Computed values

Experimentally, TaRh3 (Pm-3m) has a volume of 14.38 Å³/atom (diffraction).
Task: estimate the DFT-r2SCAN result for TaRh3 [P63/mmc].
Answer: volume 14.4 Å^3/atom

Experiment gives Ag2Se (P212121) a volume of 19.86 Å³/atom (290 K, diffraction).
Task: estimate the DFT-HSE06 result for Ag2Se [Pn-3m].
Answer: volume 30.8 Å^3/atom

Q: What does SevenNet-l3i5 (machine-learned potential) give for Mn3Fe2Co2 [Fmmm] (at 6 GPa)?
A: The volume is 11.1 Å^3/atom.

Task: estimate the DFT-PBEsol result for ordered BaAl1.5In0.5O4 [P3].
Answer: volume 15.7 Å^3/atom

Task: estimate the PET-MAD-S 1.6 (machine-learned potential) result for epsilon-FeSi.
Answer: volume 10.7 Å^3/atom

Q: What does DFT-r2SCAN give for Hf3GeN [Cmcm]?
A: The volume is 16.0 Å^3/atom.

Q: What does MS2 give for Tl2LiCrH6 [P-3m1]?
A: The volume is 13.1 Å^3/atom.

Q: What does CHGNet 0.3.0 (machine-learned potential) give for TiSiGe [Amm2]?
A: The volume is 15.2 Å^3/atom.

When unstrained CoFe (Pm-3m) is measured, the volume is 11.66 Å³/atom (diffraction).
Task: estimate the PET-OMat-S (machine-learned potential) result for B2 CoFe [Pm-3m] (-0.8% uniaxial strain along [001]).
Answer: volume 11.5 Å^3/atom

Q: What does rMS-RPBEl give for ScRuIn5 [P4/mmm]?
A: The volume is 22.1 Å^3/atom.

Task: estimate the DFT-PBEsol result for SrCaPb2Te4 [Cmmm].
Answer: volume 33.5 Å^3/atom

Q: What does rev-vdW-DF2 give for NbMoTe4 [Amm2]?
A: The volume is 26.0 Å^3/atom.

Q: What does DFT-PBEsol give for BaLaNiPO6 [Cm]?
A: The volume is 11.1 Å^3/atom.

Experimentally, unstrained ZrSi (Cmcm) has a volume of 17.49 Å³/atom (diffraction).
Task: estimate the DFT-HSE06 result for β-ZrSi (uniaxial strain ε = -2% along [001]).
Answer: volume 17.3 Å^3/atom

Q: What does EAM (force field) give for WNi7 [P-6m2]?
A: The volume is 11.5 Å^3/atom.

Task: estimate the SevenNet-l3i5 (machine-learned potential) result for LaTiAgN [Cmcm].
Answer: volume 18.6 Å^3/atom